orthorhombic AlYO3 by r2SCAN → V/N 10.2 Å3/atom; vs experiment: AlYO3 (P63/mmc): volume 12.34 Å³/atom (diffraction)
EuCu8Si4 in I4/m by PBE+U → V/N 15.5 Å3/atom
AlInSc2N4 in P4/mmm, #123, uniaxial strain ∥ [001]: -0.5% by PBEsol → V/N 11.0 Å3/atom
HfNbSe4 in P2/m, at 1 GPa by r2SCAN+D3(BJ) → V/N 22.7 Å3/atom
NiPd2PtSi4 in Pm, #6, uniaxial strain ∥ [010]: +2% by PBEsol → V/N 14.0 Å3/atom
AuTi3C in Pm-3m, #221 by PBE → V/N 14.6 Å3/atom
SnHfS2Se2 in P3m1, #156, pressure: 4 GPa by optB88-vdW → V/N 22.8 Å3/atom
ordered W0.5Mo0.5S2 in P-6m2, #187 by LDA → V/N 17.0 Å3/atom
ordered Sn1.5Ge0.5C in P3m1, #156 by rVV10 → V/N 20.8 Å3/atom
MoNbS4 in P-3m1, #164 by PBE+D3(BJ) → V/N 17.9 Å3/atom
Cu4NH in P-43m, #215, (001)-plane biaxial strain: +1.2% by PBEsol → V/N 10.6 Å3/atom
NbLaBa2O6 in Amm2, #38 by PBE → V/N 18.4 Å3/atom; vs experiment: NbLaBa2O6 (C2/m): volume 15.61 Å³/atom (300 K, diffraction)
L12 GaFe3 in Pm-3m, #221, uniaxial strain ∥ [001]: +3% by PET-OMat-S (machine-learned potential) → V/N 12.3 Å3/atom; vs experiment: unstrained GaFe3 (Pm-3m): volume 12.45 Å³/atom (diffraction)
Ga3NAs2 in P3m1, #156 by PBE → V/N 19.6 Å3/atom
InAuTeSe in R3m, #160 by PET-OMAD-S (machine-learned potential) → V/N 23.7 Å3/atom
MoTi3Si4 in Pm, #6 by PBE → V/N 14.7 Å3/atom
wurtzite InSb by r2SCAN → V/N 35.3 Å3/atom; vs experiment: InSb (F-43m): volume 33.98 Å³/atom (diffraction)
SnZrHf2Se8 in P2/m, #10 by PBE+D3(BJ) → V/N 24.7 Å3/atom
SnAl2CaO6 in R32, #155 by PBEsol → V/N 10.1 Å3/atom
hexagonal Ta5Si3 in P63/mcm by r2SCAN → V/N 16.0 Å3/atom; vs experiment: Ta5Si3 (I4/mcm): volume 15.76 Å³/atom (diffraction)
NbCrN2 in R-3m, #166 by PET-OMat-S (machine-learned potential) → V/N 9.8 Å3/atom
TaAgO3 in R-3c, #167, uniaxial strain ∥ [1-100]: +1.5% by PBEsol → V/N 12.0 Å3/atom; vs experiment: unstrained TaAgO3 (R3c): volume 12.10 Å³/atom (diffraction)
orthorhombic NiGe in Pnma, -0.5% uniaxial strain along [001] by PET-MAD-S 1.6 (machine-learned potential) → V/N 13.3 Å3/atom; vs experiment: unstrained NiGe (Pnma): volume 13.40 Å³/atom (diffraction)
SnSi5 in P3m1, #156 by PBEsol → V/N 22.2 Å3/atom
Sr2CoWS6 in Fm-3m by PET-OMat-S (machine-learned potential) → V/N 21.0 Å3/atom
rock-salt TiC by r2SCAN → V/N 10.2 Å3/atom; vs experiment: volume 10.13 Å³/atom (diffraction)
ZrHfSi2S8 in P422, #89 by PBEsol → V/N 17.9 Å3/atom
GaBiO4 in P3121 by PBE → V/N 16.9 Å3/atom
δ-TaN in Fm-3m by PBE → V/N 10.8 Å3/atom; vs experiment: TaN (P6/mmm): volume 11.28 Å³/atom (diffraction)
TlCl in Cmcm, #63, (100)-plane biaxial strain: -0.5% by PET-OMat-S (machine-learned potential) → V/N 33.2 Å3/atom; vs experiment: unstrained TlCl (Pm-3m): volume 29.68 Å³/atom (diffraction)
Ni4ZrSrP4 in C2/m, #12 by PET-OMat-S (machine-learned potential) → V/N 14.1 Å3/atom
ZrHfYLiO6 in I-4, #82 by SevenNet-l3i5 (machine-learned potential) → V/N 13.2 Å3/atom